| formula | space group | experiment | method | volume per atom [Å3/atom] |
|---|---|---|---|---|
| Y7Ir2S2 | Imm2 | - | r2SCAN | 24.1 |
| C8H20BNaO4 | P21212 | - | r2SCAN+rVV10 | 9.2 |
| intermetallic VPd5Pt6 | Cmmm | - | r2SCAN | 14.8 |
| radium europium bismuth oxide Ra2EuBiO6 | C2/m | - | r2SCAN | 16.8 |
| Pt3BaGeSb | Cmcm | - | r2SCAN | 25.0 |
| intermetallic MoRh4Pt7 | P-1 | - | r2SCAN | 14.7 |
| magnesium copper silicide MgCu2Si2 | I4/mmm | - | r2SCAN | 14.9 |
| cerium silver chloride CeAg2Cl8 | C2/c | - | r2SCAN+rVV10 | 26.9 |
| cesium plutonium bromide Cs3Pu2Br9 | P-3m1 | - | r2SCAN+U | 40.2 |
| intermetallic La2YMg | P4/mmm | - | r2SCAN | 34.1 |
| CH3O7PrS | P4_3 | volume 11.02 Å³/atom (296 K, diffraction) | r2SCAN+rVV10 | 10.7 |
| potassium neptunium sulfide K2NpS3 | C2/m | - | r2SCAN+rVV10 | 27.2 |